{"compound": "tetragonal Na₂AlH₅", "space_group": "P4/mmm", "method": "vdW-DF3-opt1", "average volume per atom [Å3/atom]": 12.0}
{"compound": "monoclinic Sr₂In₂O₅", "space_group": "C2/m", "method": "PET-OMat-S (machine-learned potential)", "average volume per atom [Å3/atom]": 15.4, "lab value": "Sr2In2O5 (Ima2): volume 15.46 Å³/atom (diffraction)"}
{"compound": "monoclinic Ca₃La₃Rh₃Pd₂Pt", "space_group": "C2", "method": "r2SCAN", "average volume per atom [Å3/atom]": 23.4}
{"compound": "wurtzite BeO", "space_group": "P6₃mc", "system": "4 GPa", "method": "r2SCAN", "average volume per atom [Å3/atom]": 6.8, "lab value": "BeO (P63mc) at ambient pressure: volume 6.90 Å³/atom (diffraction)"}
{"compound": "PbSnTeSe", "space_group": "P21/m", "method": "PET-OMAD-S (machine-learned potential)", "average volume per atom [Å3/atom]": 29.7}
{"compound": "monoclinic ordered GeS₀.₅Te₀.₅", "space_group": "Cm", "system": "-0.5% isotropic strain within the (001) plane", "method": "PBEsol", "average volume per atom [Å3/atom]": 22.6}
{"compound": "monoclinic AlGa₂P₂Sb", "space_group": "Cm", "method": "r2SCAN", "average volume per atom [Å3/atom]": 22.9}
{"compound": "monoclinic Na₂TlInBr₄", "space_group": "P2/m", "system": "uniaxial strain ε = +1.5% along [100]", "method": "PBEsol", "average volume per atom [Å3/atom]": 30.5}